First-principles data

With MACE-MPA-0+D3(BJ) (machine-learned potential), we obtain for LaScTe3 [P3m1] (same cell size and shape as LaAlTe3) a bulk modulus of 36 GPa.
With PET-MAD-S 1.6 (machine-learned potential), we obtain for Li [Fm-3m] a volume of 21.0 Å³ per atom. Experiment gives it a volume of 21.35 Å³/atom (diffraction).
With GGA-PBEsol, we obtain for Pb3Ti2S7 [I4/mmm] a calculated band gap of 0.00 eV.
Calculations on Au3InSn [P2/m] with GGA-PBE yield a density of states within about 0.2 eV of the Fermi level of 0.296 states/eV per atom.
With GGA-PBE, we obtain for Li4CaCdGe2 [R-3m] a volume of 18.1 Å³ per atom.
With GGA-PBEsol, we obtain for Ga4As3Bi [Pmm2] ((001) plane strained biaxially by -0.75%) a volume of 24.5 Å³ per atom.
Calculations on W3MoSe2Te6 [Pm] ((001) plane strained biaxially by +1%) with optB88-vdW yield a density of states within about 0.4 eV of the Fermi level of 0.298 states/eV per atom.
Calculations on Ti3ReS5Se3 [P3m1] (same cell size and shape as Mo3ReS5Se3) with r²SCAN+D3(BJ)-ATM yield a net magnetic moment of 0.05 μB per atom.
With GW (G0W0@PBE), we obtain for cubic perovskite strontium stannate (+1% [111] uniaxial strain) a calculated band gap of 2.25 eV. Measurements on unstrained SrSnO3 (Pnma) find a band gap of 4.1 eV.
With DFT-LDA, we obtain for ordered Ge0.25Si0.75O2 [C2] a volume of 13.7 Å³ per atom.
Calculations on FePt2Pd [P4/mmm] (same cell size and shape as FePt2Ni) with GGA-PBEsol (remark: without LO-TO splitting) yield a highest zone-center phonon frequency of 270 cm⁻¹.
With PET-OMAD-S+D3(BJ) (machine-learned potential), we obtain for BiNbC2 [P63mc] (remark: doubtful: it relaxed to a cell whose proportions differ from the given one's by over 8%) a formation energy of 0.89 eV per atom.
With revPBE, we obtain for Ag2Cu3AuSn2 [Pm] a density of states within about 0.2 eV of the Fermi level of 0.265 states/eV per atom.
With PW91, we obtain for polar orthorhombic hafnia [Pca21] (remark: doubtful: it includes the strain energy of another functional's geometry) a formation energy of -3.62 eV per atom. As measured, HfO2 (phase not stated) has a formation enthalpy of -1118 kJ/mol (298 K).
Calculations on InAuO [Cmme] ((100) plane strained biaxially by -2%) with GGA-PBEsol yield a density of states within about 0.2 eV of the Fermi level of 0.088 states/eV per atom, an energy relative to the unstrained cell of 3.937 meV/atom and a mean in-plane stress, positive in tension of -1.431 GPa.
Calculations on a 2D sheet of MoS2 (molybdenum disulphide) with GGA-PBE yield a work function of 5.78 eV.
With MS2, we obtain for W6CoCu [Pm-3] (remark: doubtful: the average over energy may be far from the value at the Fermi level itself, and can even change the other way) a density of states within about 0.2 eV of the Fermi level of 0.729 states/eV per atom.
Calculations on bcc cobalt with DFT-LDA yield a density of states within about 0.2 eV of the Fermi level of 1.558 states/eV per atom, a mean Fermi velocity of 2.935 10⁵ m/s, a spin polarisation near the Fermi level of -79.88 % and a largest spin moment on one atom of 1.627 μB. Experimentally, Co (Im-3m) has an ordered moment of 1.7 μB (film, for Co).
With MACE-MPA-0 (machine-learned potential), we obtain for Ti3Nb2C2N3 [Imm2] ((001) plane strained biaxially by -0.75%) a volume of 10.2 Å³ per atom.
With rev-vdW-DF2, we obtain for TiSe2 [P-3m1] (on the lattice of SnSe2) (remark: doubtful) a density of states within about 0.2 eV of the Fermi level of 0.322 states/eV per atom.
Calculations on ordered AlP0.25As0.75 [R3m] (same cell size and shape as Ga4PAs3) with GFN1-xTB (tight binding) yield a lowest optical phonon at the zone centre (negative if imaginary) of 49.70 cm⁻¹.
Calculations on 1T-PtSe2 [P-3m1] with optB88-vdW (remark: doubtful: it relaxed to a cell whose proportions differ from the given one's by over 8%; without LO-TO splitting) yield a highest zone-center phonon frequency of 216 cm⁻¹.
Calculations on Ruddlesden-Popper Ba2PbO4 [I4/mmm] with GW (G0W0@PBE) yield a calculated band gap of 1.89 eV. Experiment gives it a band gap of 1.7 eV (tetragonal, powder).
With DFT-LDA, we obtain for GeSi7 [R3m] a volume of 19.8 Å³ per atom.